Calculated properties

Al4BSb5 (Imm2, orthorhombic)
functional: SevenNet-0 (machine-learned potential)
formation enthalpy: 0.01 eV per atom

LaSnPb2 (P4/mmm)
functional: AM05
remark: doubtful
DOS near EF (about ±0.4 eV): 0.598 states/eV per atom

fcc Cu(110) slab, 9.0 Å thick film
functional: PBEsol
remark: doubtful: it includes the strain energy of another functional's geometry
surface energy γ: 1.85 J/m^2
measured: Cu (Fm-3m): mean surface energy 1.7 J/m² (approximate, solid-vapour)

PtInGa (F-43m), (110) surface, 8.8 Å film
functional: PBE
work function φ: 4.29 eV

ZrPtSi(010) slab (Pnma, orthorhombic), 5.9 Å thick film
functional: PBE
work function φ: 4.39 eV

HfSiC2 (R3m), B substituting for Si, 1 in 7
functional: r2SCAN
substitutional energy: 3.69 eV

Ge3SSeTe (Cm, monoclinic), neutral antisite sulfur on the selenium sublattice, 24-atom supercell, referenced to the pure elements
functional: MACE-MPA-0 (machine-learned potential)
defect formation energy: 0.04 eV

Fe3CoB4 (Amm2, orthorhombic), nickel incorporated on the iron sublattice (site 1 of 2), substitution level 1/9
functional: PBEsol
lattice constant a: 6.004 Å
b-axis length: 2.809 Å
c-axis length: 7.285 Å
average distance from the impurity site to the 7 nearest atoms: 2.123 Å
change in cell volume per atom: -0.075 %

TaC (Immm, orthorhombic)
functional: rev-vdW-DF2
DOS near EF (about ±0.4 eV): 0.310 states/eV per atom

PtSn4(001) slab (Ccce, orthorhombic), 9.8 Å thick film
functional: PBE
work function φ: 4.34 eV
measured: PtSn4 (orthorhombic PtSn4, Ccce): work function 4.7 eV (film, (010) face, photoemission secondary electron cut-off)

C15 ZrV2 (Fd-3m), Co substituting for V, 1 in 16
functional: SevenNet-0 (machine-learned potential)
substitutional energy: -1.17 eV

ordered CdS0.5Se0.5 (R-3m, rhombohedral)
functional: PBE
lattice constant a: 3.973 Å
c-axis length: 19.51 Å
ρ: 6.275 g/cm³
mean distance to the closest neighbouring atom: 2.794 Å
min. internuclear distance: 2.776 Å

rock-salt NiH(110) slab, 10.5 Å thick film
functional: PBE
work function φ: 4.47 eV

ordered Sc0.8In0.2N(100) slab (C2/m, monoclinic), 18.4 Å thick film
functional: r2SCAN
IP: 3.32 eV

ordered Hf0.5Zr0.5(11-20) slab (P-6m2, hexagonal), 6.4 Å thick film
functional: PBE
remark: doubtful
DOS near EF (about ±0.2 eV): 1.113 states/eV per atom

chalcopyrite ZnSiP2(110) slab (I-42d, tetragonal), 7.6 Å thick film
functional: LDA
electron affinity: 4.77 eV